Simulation summary

formula; symmetry; system; method; remark; result; expt.
Hf4AgC2S; P-6m2; -; PBEsol; -; "density ρ 11.84 g/cm^3; mean nearest-neighbor separation 2.398 Å; lattice parameter a 3.285 Å; unit-cell parameter c 13.18 Å; average of the 12 shortest interatomic distances from the Ag site 3.143 Å"; -
Te; P3121; +3% shear, axes [0001] and [1-100]; r2SCAN; without LO-TO splitting; highest phonon wavenumber at q = 0 (without LO–TO splitting) 145 cm^-1; unstrained Te (P3221): highest zone-centre phonon 142 cm⁻¹ (Raman)
Cd2Hg2ZnSe5; Cm; +0.75% biaxial strain parallel to (001); LC-ωPBE; -; average volume per atom 26.6 Å^3/atom; -
Cu2GeS2Se; Imm2; -; r2SCAN; -; average volume per atom 19.3 Å^3/atom; -